PET-OMat-S (machine-learned potential) predicts that Al2 As2 La1 (P3̄m1) has an elastic constant C44 of 46.15 GPa, a Poisson's ratio (Hill average) of 0.297, a longitudinal speed of sound in a polycrystal of 4.540 km/s, a transverse speed of sound in a polycrystal of 2.438 km/s and an elastic Debye temperature of 285.4 K.
DFT (LDA) gives Lu (P6₃/mmc) a density of states within about 0.2 eV of the Fermi level of 1.577 states/eV per atom and a mean Fermi velocity of 3.297 10⁵ m/s.
In experiments on unstrained Ge1 N2 Zn1 (Pna21), the band gap is 3.2 eV. DFT-PBE gives Ge1 N2 Zn1 (R3̄m) (-2.4% equibiaxial strain in (0001)) a calculated band gap of 0.8 eV.
As measured, Ag (Fm-3m) has a volume of 16.87 Å³/atom (diffraction). SevenNet-0 (machine-learned potential) predicts that face-centered cubic Ag has a volume of 18 Å³ per atom.